First-principles data

Q: What does optB88-vdW give for antimony at the tin position (Sb_{Sn}) in tetragonal SnPd5P [#123] (1/4 substitution)?
A: The electronic DOS in a window of about ±0.4 eV centered on the Fermi energy is 0.435 states/eV per atom.

Q: What does MS-B86bl give for a (10-10)-oriented surface of trigonal Al2Pt2MgCa [#164] (11.4 Å thick layer)?
A: The vacuum work function is 4.25 eV.

Q: What does WC give for orthorhombic CrCoMgS4 [#74]?
A: The maximum local spin moment is 2.824 Bohr magnetons.

Q: What does PET-OMat-S (machine-learned potential) give for a neutral Pd vacancy (site 2 of 4) in Ca2MnPd9 [P4/mmm] (24-atom cell, from the pure elements)?
A: The formation energy is 0.80 eV.

Q: What does r2SCAN meta-GGA give for nickel at the platinum position (Ni_{Pt}) (11-fold site) in tetragonal SnPt5P [#123] (1/20 substitution)?
A: The electronic DOS in a window of about ±0.4 eV centered on the Fermi energy is 0.359 states/eV per atom.

Q: What does DFT (PBEsol) give for a neutral yttrium antisite on the calcium site (Y_{Ca}) in cubic InAgYCa [#216] (periodic cell with 32 atoms)?
A: The electronic DOS in a window of about ±0.4 eV centered on the Fermi energy is 0.569 states/eV per atom.

Task: estimate the SevenNet-0 (machine-learned potential) result for a neutral scandium antisite on the cobalt site (Sc_{Co}) in tetragonal CoRuSc4 [#97] (relative to the pure elements, supercell of 24 atoms).
Answer: formation energy 0.96 eV

Task: estimate the r2SCAN meta-GGA result for the (001) surface of SrV2O6 [C2/c] (11.2 Å film).
Answer: E_vac − E_VBM 6.90 eV

Q: What does AM05 give for Ti4Zn [I4/mmm]?
A: The electronic DOS in a window of about ±0.4 eV centered on the Fermi energy is 1.274 states/eV per atom.

Task: estimate the optPBE-vdW result for a neutral nickel-site vacancy (V_{Ni}) (site 1 of 2) in hexagonal Ni6PtGe [#187] (periodic cell with 24 atoms).
Answer: electronic DOS in a window of about ±0.4 eV centered on the Fermi energy 1.464 states/eV per atom, spin polarization P close to the Fermi level -18.66 %, total spin magnetic moment of the cell 4.321 Bohr magnetons and maximum local spin moment 0.277 Bohr magnetons

Q: What does r2SCAN meta-GGA give for Sr2ScAgTe4 [P2/m] (remark: doubtful)?
A: The effective mass of electrons is 0.50 m_e.

Q: What does HSE12s give for V substituting for Cr in Mo2CrMn3 [R-3m] (1 in 4) (remark: doubtful: the cell isn't fully relaxed)?
A: The electronic DOS in a window of about ±0.4 eV centered on the Fermi energy is 0.597 states/eV per atom.

Task: estimate the mBEEF result for a neutral Ni-on-Ag antisite in Ni2AgAl3 [P3m1] (24-atom cell, from the pure elements) (remark: doubtful: it includes the strain energy of another functional's geometry).
Answer: formation energy -0.07 eV

Q: What does HSE06 hybrid DFT give for monoclinic RhRb3ClF5 [#8]?
A: The atomic volume is 25.2 Å3/atom.

Task: estimate the r2SCAN meta-GGA result for tetragonal In3Y4Mg [#139].
Answer: electronic DOS in a window of about ±0.2 eV centered on the Fermi energy 0.569 states/eV per atom

Task: estimate the SCAN+rVV10 result for phosphorus at the nitrogen position (P_{N}) in rhombohedral InHf2N [#166] (1/7 substitution) (remark: doubtful: it includes the strain energy of another functional's geometry).
Answer: substitutional energy 2.33 eV

Task: estimate the r2SCAN+D3(BJ) result for a two-dimensional (2D) nanosheet of monoclinic ordered W0.5Mo0.5S1.5Se0.5 [#12] (3L).
Answer: hole effective mass (harmonic mean over directions) 0.833 m_e

Task: estimate the DFT (PBEsol) result for a neutral sulfur antisite on the tellurium site (S_{Te}) (site 1 of 2) in hexagonal Zn3STe2 [#186] (relative to the pure elements, supercell of 36 atoms).
Answer: formation energy -0.81 eV

Task: estimate the HLE17 result for Ir4CuAl5 [P4/mmm].
Answer: electronic DOS in a window of about ±0.2 eV centered on the Fermi energy 0.233 states/eV per atom

Experimentally, Sc2S3 (Fddd) has an optical gap of 2.53 eV (at an unstated temperature, by diffuse reflectance, on a powder).
Q: What does DD-PBE0 give for the neutral scandium self-interstitial (Sc_{i}) in rhombohedral Sc2S3 [#148] (periodic cell with 30 atoms)?
A: The theoretical maximum gap around the Fermi energy is 1.350 eV and the theoretical energy gap between occupied and unoccupied states is 0.000 eV.

Q: What does DFT-LDA give for zinc at the mercury position (Zn_{Hg}) in trigonal HgCd5SeTe5 [#156] (1/4 substitution) (remark: doubtful: it includes the strain energy of another functional's geometry)?
A: The substitutional energy is -0.53 eV.

Task: estimate the DFT (PBEsol) result for the (11-20) surface of YNi2CuGa4 [R-3m] (4.1 Å film).
Answer: vacuum work function 4.37 eV

Q: What does r2SCAN+D3(BJ)-ATM give for a neutral silver-site vacancy (V_{Ag}) (next to 12 Ag) in orthorhombic CuAg7 [#65] (32-atom simulation cell, Ag-rich chemical potentials)?
A: The formation energy is 0.91 eV.

Q: What does r2SCAN+D3(BJ) give for boron at the germanium position (B_{Ge}) (4-fold site) in titanite-type CaGe2O5 [#15] (1/8 substitution)?
A: The total spin magnetic moment of the cell is 1 Bohr magnetons and the maximum local spin moment is 0.382 Bohr magnetons.